C8H14O6S2 (#2) was studied in r2SCAN+D3(BJ)-ATM, where its cell volume per atom equals 9.1 Å³ per atom. Experimentally, it has a volume of 9.25 Å³/atom (120 K, diffraction).

Ba6GeO2Si (#121) (-1.5% uniaxial strain along [110]) was studied in DFT (PBEsol), where its cell volume per atom equals 29.3 Å³ per atom.

Ag4Sc4SeTe7 (#160) was studied in DFT (PBEsol), where its cell volume per atom equals 25.4 Å³ per atom.

Within SevenNet-l3i5 (machine-learned potential), CoPd intermetallic (#51) (+3% biaxial strain in the (001) plane) is found to have a cell volume per atom of 13.9 Å³ per atom.

A15 SnV3 (-0.5% biaxial strain in the (111) plane) was studied in HSE12s, where its cell volume per atom equals 14.7 Å³ per atom. Experiment gives unstrained SnV3 (Pm-3n) a volume of 14.99 Å³/atom (diffraction).

ordered Mg0.5Zn0.5Se (#187) (+1% uniaxial strain along [0001]) was studied in DFT (PBEsol), where its cell volume per atom equals 23.3 Å³ per atom.

Within DFT (PBEsol), Ti6CrSb2 (Amm2) (+2% uniaxial strain along [001]) is found to have a cell volume per atom of 17.2 Å³ per atom.

Within HSE06 hybrid DFT, Zn3In2Se6 (zinc indium selenide) (#146) (+2.25% uniaxial strain along [11-20]) is found to have a cell volume per atom of 26.3 Å³ per atom.

BO2SeY (#36) was studied in SG4, where its cell volume per atom equals 19.1 Å³ per atom.

Within r2SCAN meta-GGA, Mg4La4N4SO3 (Cm) is found to have a cell volume per atom of 17.5 Å³ per atom.

AgCl6FrGaK (#216) was studied in HSE06 hybrid DFT, where its cell volume per atom equals 27.3 Å³ per atom.

Mg3Hg2Zn3S8 (P3m1) was studied in HSE06 hybrid DFT, where its cell volume per atom equals 22.4 Å³ per atom.

BePb5S4Te2 (#156) was studied in r2SCAN meta-GGA, where its cell volume per atom equals 33.7 Å³ per atom.

Within r2SCAN meta-GGA, calcium ferrite-type CaAl2O4 (#62) (at 8 GPa) is found to have a cell volume per atom of 9.1 Å³ per atom. Experimentally, CaAl2O4 (P21/c) at ambient pressure has a volume of 12.73 Å³/atom (diffraction).

MgO6Sc2Si (#148) was studied in DFT (PBEsol), where its cell volume per atom equals 9.9 Å³ per atom.

Within DFT-LDA, PbSnS2 (Amm2) (+1% biaxial strain in the (001) plane) is found to have a cell volume per atom of 23.7 Å³ per atom.

Within r2SCAN meta-GGA, Pd8Ni3Pt intermetallic (#1) (-1.6% uniaxial strain along [100]) is found to have a cell volume per atom of 14.1 Å³ per atom.

Within r2SCAN meta-GGA, Pb3SnS4 (lead tin sulfide) (#15) is found to have a cell volume per atom of 26.1 Å³ per atom.

Within MACE-MPA-0 (machine-learned potential), Y3GaO (yttrium gallium oxide) (#221) is found to have a cell volume per atom of 20.9 Å³ per atom.

Cs2NpCl6 (Fm-3m) was studied in r2SCAN meta-GGA, where its cell volume per atom equals 34.0 Å³ per atom.

HgIn4Sb4Se (#160) (+0.8% uniaxial strain along [11-20]) was studied in PET-OMat-S (machine-learned potential), where its cell volume per atom equals 35.7 Å³ per atom.

Within DFT (PBEsol), F2HLi (#166) (+1.5% biaxial strain in the (11-20) plane) is found to have a cell volume per atom of 8.6 Å³ per atom.

Nb3B4 (niobium boride) (#71) was studied in DFT (PBEsol), where its cell volume per atom equals 10.3 Å³ per atom. When Nb3B4 (Immm) is measured, the volume is 10.97 Å³/atom (diffraction).

CrInTe4 (chromium indium telluride) (#10) (-1.5% uniaxial strain along [010]) was studied in DFT (PBEsol), where its cell volume per atom equals 27.1 Å³ per atom.

Within PET-OMat-S (machine-learned potential), Ca5Ga2N4 (Cmce) is found to have a cell volume per atom of 17.8 Å³ per atom.

Within r2SCAN+D3(BJ), Zr4In2AlGa intermetallic (#65) (-2% biaxial strain in the (001) plane) is found to have a cell volume per atom of 19.7 Å³ per atom.

La3TiO4Cl5 (Pnma) (-3% biaxial strain in the (100) plane) was studied in r2SCAN meta-GGA, where its cell volume per atom equals 18.9 Å³ per atom.

ZrPd5Zn intermetallic (#123) was studied in DFT (PBEsol), where its cell volume per atom equals 15.8 Å³ per atom.

Ca4GeS3Te2 (#5) was studied in HSE06 hybrid DFT, where its cell volume per atom equals 26.7 Å³ per atom.

Within SevenNet-l3i5+D3(BJ) (machine-learned potential), SrAl2O4 (P21/m) is found to have a cell volume per atom of 11.2 Å³ per atom. When SrAl2O4 (P21) is measured, the volume is 13.71 Å³/atom (diffraction).

Mg4SSe3 (Pmm2) was studied in MACE-MPA-0 (machine-learned potential), where its cell volume per atom equals 26.2 Å³ per atom.

Within r2SCAN meta-GGA, Zn3InAlSe6 (zinc indium aluminum selenide) (#146) is found to have a cell volume per atom of 24.8 Å³ per atom.